DFT results

monoclinic HfO2 (010), film thickness 10.3 Å by LDA -> ionisation energy 3.97 eV
orthorhombic GeS [Pnma], sheet, 1 layer by rev-vdW-DF2 -> ionisation energy 5.11 eV [measured: GeS (orthorhombic (GeS-type, Pnma)): ionisation energy 5.7 eV (photoemission)]
Sb4Se3Te3 [Pm], sheet, 1 layer by PBE+D3 (remark: doubtful) -> ionisation energy 5.43 eV
PtMoS3Se [Pm, No. 6], free-standing 2D crystal, layer number N = 1 by optB88-vdW (remark: doubtful) -> ionisation energy 5.82 eV
ordered Mg0.5Cd0.5Te (11-20) [R3m, No. 160], film thickness 11.6 Å by r²SCAN+rVV10 -> ionisation energy 5.83 eV
GeSb2Se2Te2 [R3m, No. 160], free-standing 2D crystal, layer number N = 1 by HSEsol (remark: doubtful) -> ionisation energy 5.06 eV
Sn5CdO6 [Pmm2, No. 25], free-standing 2D crystal, layer number N = 1 by rVV10 (remark: doubtful) -> ionisation energy 4.95 eV
AlN, thin (110)-oriented layer, film thickness ~9 Å by PBE0@PBE -> ionisation energy 5.85 eV
orthorhombic tridymite (SiO2) [C222_1, No. 20], (110) slab, film thickness 13.2 Å by GGA-PBE -> ionisation energy 6.54 eV [measured: SiO2 (amorphous): ionisation energy 9.4 eV]
ordered GaP0.4As0.6 (11-20) [R3m, No. 160], film thickness 8.0 Å by r²SCAN -> ionisation energy 5.36 eV
GaInNAs (11-20) [P3m1, No. 156], film thickness 7.5 Å by GGA-PBEsol -> ionisation energy 5.09 eV
Cs2SnBr2I4 [I4/mmm], (101) surface, 20.5 Å film by vdW-DF2 -> ionisation energy 5.63 eV
sphalerite ZnSe (110), film thickness 12.2 Å by HSE -> ionisation energy 6.35 eV [measured: ionisation energy 6.82 eV ((110) face, photothreshold)]
MgZn4S5 [R3m], (11-20) surface, 5.8 Å film by GGA-PBEsol -> ionisation energy 6.16 eV
ordered PtSe0.25S1.25Te0.5, free-standing 2D crystal by HSEsol (remark: doubtful) -> ionisation energy 5.63 eV
GeBi2Te4 [R-3m, No. 166], free-standing 2D crystal, layer number N = 1 by r²SCAN+rVV10 -> ionisation energy 5.36 eV